Compound	Space group	experimental value	Method	Remark	Result
LaTeCl	P4/nmm, tetragonal	-	HSE06+D3	-	theoretical smallest valence-to-conduction band separation at the same k-point 1.04 eV; calculated density 6.17 g cm⁻³; energy relative to competing phases -26 meV atom⁻¹
Li7NbO6	R3, rhombohedral	-	hybrid DFT (HSE06)	-	theoretical smallest valence-to-conduction band separation at the same k-point 5.61 eV
HgAs2	P-3m1, trigonal	-	r2SCAN+rVV10	-	theoretical smallest valence-to-conduction band separation at the same k-point 1.06 eV; theoretical electronic band gap E_g with SOC included 0.12 eV
AgZnInTe3	Cm, monoclinic	-	hybrid DFT (HSE06)	-	theoretical smallest valence-to-conduction band separation at the same k-point 0.97 eV
LiBr·H2O	Cmcm, orthorhombic	-	hybrid DFT (HSE06)	-	theoretical smallest valence-to-conduction band separation at the same k-point 5.74 eV
YBO2Se	Cmc21, orthorhombic	-	hybrid DFT (HSE06)	-	theoretical smallest valence-to-conduction band separation at the same k-point 3.84 eV
Ag6InF12	R-3, rhombohedral	-	hybrid DFT (HSE06)	-	theoretical smallest valence-to-conduction band separation at the same k-point 0.34 eV
Pr2(CN2)3	C2/m, monoclinic	-	r2SCAN+rVV10	4f levels left out	theoretical smallest valence-to-conduction band separation at the same k-point 2.85 eV
pyrite-type CdS2	Pa-3, cubic	-	hybrid DFT (HSE06)	-	theoretical smallest valence-to-conduction band separation at the same k-point 2.47 eV
Ca5Sb2Te2	Cmce	-	hybrid DFT (HSE06)	-	theoretical smallest valence-to-conduction band separation at the same k-point 1.31 eV
Sr3Y4O9	R32	-	hybrid DFT (HSE06)	-	theoretical smallest valence-to-conduction band separation at the same k-point 4.95 eV
orthorhombic GeSe	-	smallest direct gap = 1.15 eV (single crystal, room-temperature absorption)	hybrid DFT (HSE06)	-	theoretical smallest valence-to-conduction band separation at the same k-point 1.38 eV
BaSb	P-62m, hexagonal	-	hybrid DFT (HSE06)	-	theoretical smallest valence-to-conduction band separation at the same k-point 1.17 eV
SiSeS	P21/c	SiSeS (phase not stated): density = 2.67 g/cm³ (orthorhombic, shock-synthesised, X-ray density)	B3LYP	-	theoretical smallest valence-to-conduction band separation at the same k-point 4.52 eV; theoretical electronic band gap E_g with SOC included 4.37 eV; calculated density 1.63 g cm⁻³; energy relative to competing phases 27 meV atom⁻¹
spinel ZnGa2O4	Fd-3m, cubic	-	hybrid DFT (HSE06)	-	theoretical smallest valence-to-conduction band separation at the same k-point 4.67 eV
SrZn2O3	Pmn21, orthorhombic	-	r2SCANh	-	theoretical smallest valence-to-conduction band separation at the same k-point 2.95 eV; calculated density 5.38 g cm⁻³; energy relative to competing phases 78 meV atom⁻¹
K2CN2	C2/m	-	hybrid DFT (HSE06)	-	theoretical smallest valence-to-conduction band separation at the same k-point 4.46 eV; calculated density 2.15 g cm⁻³; energy relative to competing phases -172 meV atom⁻¹
Be2SnSiP4	I-4, tetragonal	-	hybrid DFT (HSE06)	-	theoretical smallest valence-to-conduction band separation at the same k-point 1.89 eV
Ga2Sb2C4N2H16S7	C2/c, monoclinic	-	hybrid DFT (HSE06)	-	theoretical smallest valence-to-conduction band separation at the same k-point 3.65 eV
Ag3AsSe4	Pmn21, orthorhombic	-	hybrid DFT (HSE06)	-	theoretical smallest valence-to-conduction band separation at the same k-point 0.96 eV; theoretical electronic band gap E_g with SOC included 0.92 eV
Bi2Si3O9	P63/m, hexagonal	-	hybrid DFT (HSE06)	-	theoretical smallest valence-to-conduction band separation at the same k-point 5.03 eV
ordered Mg0.5Cd0.5O	Pmc21, orthorhombic	-	hybrid DFT (HSE06)	-	theoretical smallest valence-to-conduction band separation at the same k-point 2.67 eV; calculated density 5.04 g cm⁻³; energy relative to competing phases 62 meV atom⁻¹
Li2In2SiS6	Cc, monoclinic	band gap = 3.61 eV	DFT (r2SCAN)	-	theoretical smallest valence-to-conduction band separation at the same k-point 2.65 eV
Sb2AsS2	C2/m, monoclinic	density = 5.21 g/cm³ (pääkkönenite, calculated from X-ray cell)	HSE06+D3	-	theoretical smallest valence-to-conduction band separation at the same k-point 0.58 eV; theoretical electronic band gap E_g with SOC included 0.35 eV; calculated density 5.65 g cm⁻³; energy relative to competing phases -11 meV atom⁻¹
Ca2In2SeS4	P-3m1, trigonal	-	HSE06+D3	-	theoretical smallest valence-to-conduction band separation at the same k-point 1.20 eV; theoretical electronic band gap E_g with SOC included 1.08 eV; calculated density 3.86 g cm⁻³; energy relative to competing phases 62 meV atom⁻¹
Li8PdO6	R-3, rhombohedral	-	hybrid DFT (HSE06)	-	theoretical smallest valence-to-conduction band separation at the same k-point 3.51 eV; theoretical electronic band gap E_g with SOC included 3.52 eV
CCl2F2	Fdd2, orthorhombic	-	HSE06+D3	-	theoretical smallest valence-to-conduction band separation at the same k-point 7.44 eV; calculated density 1.95 g cm⁻³; energy relative to competing phases 36 meV atom⁻¹
GePN3	Cc, monoclinic	-	hybrid DFT (HSE06)	-	theoretical smallest valence-to-conduction band separation at the same k-point 5.31 eV
Ag7Zr6F31	R-3	-	PBE0	-	theoretical smallest valence-to-conduction band separation at the same k-point 5.70 eV; theoretical electronic band gap E_g with SOC included 5.57 eV; calculated density 5.59 g cm⁻³; energy relative to competing phases -4 meV atom⁻¹
Ba4Ga4SnSe12	P-421c, tetragonal	band gap = 2.16 eV (tetragonal)	r2SCAN+rVV10	-	theoretical smallest valence-to-conduction band separation at the same k-point 1.93 eV
tetragonal TlInSe2	I4/mcm	smallest direct gap = 1.36 eV (TlSe type, single crystal, forbidden direct transition fit, optical absorption), band gap = 1.22 eV (single crystal, 300 K, indirect)	hybrid DFT (HSE06)	-	theoretical smallest valence-to-conduction band separation at the same k-point 1.10 eV; theoretical electronic band gap E_g with SOC included 0.89 eV
Zn3Al2S6	R3, rhombohedral	-	hybrid DFT (HSE06)	-	theoretical smallest valence-to-conduction band separation at the same k-point 3.71 eV; calculated density 3.17 g cm⁻³; energy relative to competing phases 30 meV atom⁻¹